Crystal & Space group & Case & observed & Method & Remark & Result \\
\hline
Ti3VC2N2 & Cm, no. 8 & - & - & HISS & - & density of states within about 0.4 eV of the Fermi level 0.291 states/eV per atom \\
Ba2SrAg3O6 & C2/m, no. 12 & - & - & PBEsol & doubtful: it relaxed to a cell whose proportions differ from the given one's by over 8% & volume 16 Å³ per atom \\
Mg5ZnGa6 & Immm, no. 71 & substitutional In impurity at the Mg site (site 1 of 3), substituted fraction x = 1/15 & - & r2SCAN & - & substitution energy 0.5 eV \\
Mo2VO6(001) & P4_2/mnm, no. 136 & 4.2 Å thick film & - & AM05 & - & largest spin moment on one atom 2.419 μB \\
TiAl2Br8 & C2/c & - & - & r²SCAN+D3(BJ) & - & largest spin moment on one atom 1.690 μB \\
BaCaTe4(100) & P4/nbm, no. 125 & 6.9 Å thick film & - & PBEsol & - & surface energy 0.4 J/m² \\
Y2AgNi3Ge4 & C222, no. 21 & substitutional Al impurity at the Ge site (site 2 of 3), substituted fraction x = 1/12 & - & HSEsol & - & density of states within about 0.4 eV of the Fermi level 0.342 states/eV per atom \\
Hf4S2Se5Te & Pm & - & - & HSE06+D3(BJ) & - & theoretical gap between filled and empty levels 0.432 eV \\
RhPdO2 & R-3m, no. 166 & neutral vacant Rh site, 28 atoms/cell & - & PBEsol+DMFT & - & largest lasting moment of a d shell in the paramagnet 0.224 μB; largest instantaneous moment of a d shell 1.205 μB \\
MnCo(10-10) & P-3m1, no. 164 & 10.6 Å thick film & - & MEAM (force field) & - & surface energy 1.6 J/m² \\
Ru3Rh2CoAl6 & C2/m, no. 12 & substitutional Pd impurity at the Ru site (site 1 of 2), substituted fraction x = 1/6 & - & HSE06 & - & density of states within about 0.4 eV of the Fermi level 0.177 states/eV per atom \\
InGa2As2Sb & Cm & (010) surface, 10.5 Å film & - & PBEsol & - & theoretical band gap 0.7 eV \\
K2NaTiOF5 & I4mm & neutral Na-on-K antisite, 30-atom cell, from the pure elements & - & vdW-DF3-opt2 & - & formation energy 0.8 eV \\
high-pressure uranic oxide(100) & - & 7.8 Å thick film & bulk UO3 (P21): band gap = 2.17 eV (experimental value quoted from Idriss) & HSE06 & - & theoretical smallest direct gap 3.700 eV \\
YRe4Si2(001) & P4_2/mnm, no. 136 & 8.2 Å thick film & - & HSE12s & doubtful: it includes the strain energy of another functional's geometry & surface energy 3.2 J/m² \\
MgHfPtPd(110) & F-43m, no. 216 & 6.8 Å thick film & - & PBEsol & - & surface energy 1.5 J/m² \\
TaNbN2 & P3m1, no. 156 & - & - & TM & - & density of states within about 0.4 eV of the Fermi level 0.195 states/eV per atom \\
LuCu2O4 & I41/a & neutral Cu vacancy, 28-atom cell, from the pure elements & - & MACE-MPA-0 (machine-learned potential) & - & formation energy 2.3 eV \\
U2PdS4 & Fdd2, no. 43 & neutral vacant S site (4-fold site), 28 atoms/cell & - & PBEsol & - & mean outward shift of the defect site's first shell of neighbours 0.092 Å; largest shift of a host atom 0.137 Å \\
GeSbTe3 & - & Pb substituting for Sb in a sheet, 1 in 8 & - & HSE06 & - & density of states within about 0.4 eV of the Fermi level 0.440 states/eV per atom \\
Hf4ZrSe10 & C2/m, no. 12 & - & - & LDA & doubtful: the gap is so narrow that the bands may be inverted & hole mass (harmonic mean over directions) 0.218 m_e \\
Ca3Al2Ge4(110) & C2/m, no. 12 & 11.5 Å thick film & - & PBEsol & - & surface energy 0.9 J/m² \\
Cu3Si & Pm-3m & (111) surface, 8.3 Å film & - & HSE06 & - & work function 4.9 eV \\
LiBaP & P-6m2, no. 187 & neutral vacant P site, 54 atoms/cell & - & HSE06 & - & theoretical gap between filled and empty levels 0.000 eV \\